Calculated properties

We ran DFT-HSE06 on TaTi2MoCo2 (#42) and found that its volume is 14.3 Å3/atom.

We ran DFT-r2SCAN on rock-salt CaTe (Fm-3m) (at 1.5 GPa) and found that its static relative permittivity is 10.9.

When B2NP (#115) is calculated with DFT-PBEsol (remark: without LO-TO splitting), the highest-frequency Γ mode without LO–TO splitting is 974 1/cm.

When LaAuSe2 (C2/m) (-3% biaxial strain in the (001) plane) is calculated with M05-2X, the theoretical electronic band gap is 4.09 eV.

When CuInSnTe3Se (#1) is calculated with DFT (LDA), the volume is 29.6 Å3/atom.

We ran DFT-PBEsol on disodium tellurate (#139) and found that its volume is 13.1 Å3/atom. When Na2TeO4 (Pbcn) is measured, the volume is 13.22 Å³/atom (diffraction).

When barium orthovanadate (#166) (under biaxial strain of -1% in the (0001) plane) is calculated with DFT-HSE06, the theoretical lowest direct band-gap energy E_dir is 5.677 eV, the elastic strain energy is 1.245 meV atom⁻¹ and the mean biaxial stress (tension positive) is -1.270 GPa. When unstrained Ba3V2O8 (R-3m) is measured, the optical gap is 3.57 eV (powder, diffuse reflectance edge).

We ran DFT-HSE06 on In5Ga2Sb7 (#119) and found that its theoretical lowest direct band-gap energy E_dir is 0.251 eV.

We ran DFT-PBEsol on Pt2Cu5Ni (I4/mmm) (+2% biaxial strain in the (100) plane) and found that its theoretical electronic band gap is 0.00 eV.

When Al7P4Sb3 (#160) is calculated with SevenNet-0 (machine-learned potential), the volume is 24.2 Å3/atom.

We ran SCAN+rVV10 on AgHSe (#39) (under biaxial strain of +1% in the (100) plane) and found that its elastic strain energy is 0.217 meV atom⁻¹ and its mean biaxial stress (tension positive) is 0.232 GPa.

When perovskite potassium trifluorozincate (#221) (under biaxial strain of +1.5% in the (001) plane) is calculated with DFT (LDA), the theoretical electronic band gap is 3.45 eV.

When CdTlPSe (R3m) is calculated with DFT-r2SCAN, the volume is 28.3 Å3/atom.

When InGaSSe (#160) is calculated with rev-vdW-DF2, the volume is 25.5 Å3/atom.

When Ge3C (R3m) is calculated with PET-OMAD-S (machine-learned potential) (remark: without LO-TO splitting), the highest-frequency Γ mode without LO–TO splitting is 612 1/cm.

When cesium hexafluoroosmate(V) (#166) (applied [1-100]–[11-20] shear of +2.4%) is calculated with r2SCAN+D3(BJ), the net magnetic moment μ is 0.38 Bohr magnetons per atom.

We ran DFT-r2SCAN on SrLaKSSe2 (Cmcm) (remark: doubtful) and found that its reciprocal of the direction-averaged inverse hole effective mass is 1.920 m_e.

When TaTiSi2 (#31) (lattice parameters set to ZrTiSi2 values) is calculated with DFT-PBEsol, the electrical resistivity at 300 K is 36.3 μΩ cm.

When V2NbMo (P4/mmm) is calculated with DFT-r2SCAN, the volume is 15.0 Å3/atom.

When Cd8S7Se (P3m1) is calculated with DFT-r2SCAN (remark: without LO-TO splitting), the highest-frequency Γ mode without LO–TO splitting is 294 1/cm.

When Mg2Cu6B (Fm-3m) is calculated with DFT-PBEsol (remark: without LO-TO splitting), the highest-frequency Γ mode without LO–TO splitting is 585 1/cm.

We ran DFT-PBEsol on KHBr2 (#194) and found that its C33 is 20.64 GPa, its C44 is 1.08 GPa, its isotropic Poisson ratio (VRH) is 0.416, its aggregate compressional wave velocity V_P is 2.323 km s⁻¹, its S-wave velocity of the polycrystalline material is 0.879 km s⁻¹ and its Θ_D (elastic) is 90.07 K.

We ran DFT-PBEsol on Bi2Ir (Fm-3m) (remark: without LO-TO splitting) and found that its highest-frequency Γ mode without LO–TO splitting is 121 1/cm.

When Al6P2As3Sb (P-4m2) is calculated with DFT-PBEsol, the C33 is 106.2 GPa, the C44 is 49.41 GPa, the isotropic Poisson ratio (VRH) is 0.274, the hardness (Vickers, empirical estimate) is 5.862 GPa, the aggregate compressional wave velocity V_P is 6.022 km s⁻¹ and the S-wave velocity of the polycrystalline material is 3.360 km s⁻¹.

When LaY3Co4 (#44) is calculated with MACE-MPA-0 (machine-learned potential), the E_form is -0.14 eV/atom.

We ran DFT-PBEsol on Ta4AlW5 (#123) (+1% (001) biaxial strain, out-of-plane dimension fixed) and found that its density of states within about 0.2 eV of the Fermi energy is 0.711 states/eV per atom, its elastic strain energy is 5.464 meV atom⁻¹ and its mean biaxial stress (tension positive) is 5.402 GPa.

We ran DFT-PBEsol on ordered PtSi0.25Ge0.75 (#25) and found that its E_form is 0.37 eV/atom.

We ran vdW-DF-cx on AgCuInGaTe4 (#82) (remark: doubtful: the gap is so narrow that the bands may be crossed or inverted) and found that its theoretical electronic band gap is 0.13 eV.

When MgGa2SnN4 (#121) is calculated with DFT (LDA), the electron effective mass is 0.15 m_e.

We ran DFT-r2SCAN on Zn3GaAlS6 (#160) and found that its volume is 19.4 Å3/atom.

We ran rMS-RPBEl on ZnHfN2 (P3m1) (+3% uniaxial strain along [0001]) and found that its volume is 12.4 Å3/atom.

When ZrSn2S2Se4 (C2/m) is calculated with r2SCAN+rVV10, the E_form is -0.82 eV/atom.